| formula | space group | system | measured | theory | remark | result |
|---|---|---|---|---|---|---|
| ordered In0.5Ga0.5Sb | P4/mmm | - | - | LAK | doubtful: it includes the strain energy of another functional's geometry | energy of formation 0.25 eV per atom |
| Sc3GaAl2N6 | P3m1 | - | - | GGA-PBEsol | - | density 3.811 g/cm³; mean distance to the nearest neighbour 1.962 Å; lattice constant a 3.320 Å; lattice constant c 31.27 Å; mean distance from the Sc site to its 4 nearest neighbours 2.053 Å |
| ordered Sn0.5Ge0.5S | Pmn2_1 | - | - | GLLB-SC | doubtful: the k-points may have missed a band edge, or a crossing of bands | mean electron mass 0.27 electron masses |
| In2O3 | C2/m | ε_biax = +1% in the (100) plane | - | GGA-PBEsol | doubtful | hole mass (harmonic mean over directions) 2.501 m_e |
| In6P5As | Cm | uniaxial ε_[001] = +2%, ε⊥ = 0 | - | GGA-PBEsol | doubtful: the gap is so narrow that the bands may be inverted | mean electron mass 0.03 electron masses |
| GeSi2 | Imm2 | - | - | Tersoff (force field) | without LO-TO splitting | top optical phonon 514 cm⁻¹ |
| ZnCd2Se3 | P3m1 | ε_biax = +1.5% in the (11-20) plane | unstrained ZnCd2Se3 (alloy, P63mc): band gap = 1.99 eV (295 K, photoluminescence) | GGA-PBEsol | - | theoretical band gap 0.43 eV |
| ordered Cu2Sb0.5As0.5 | P4mm | - | - | optB88-vdW | - | energy of formation 0.11 eV per atom |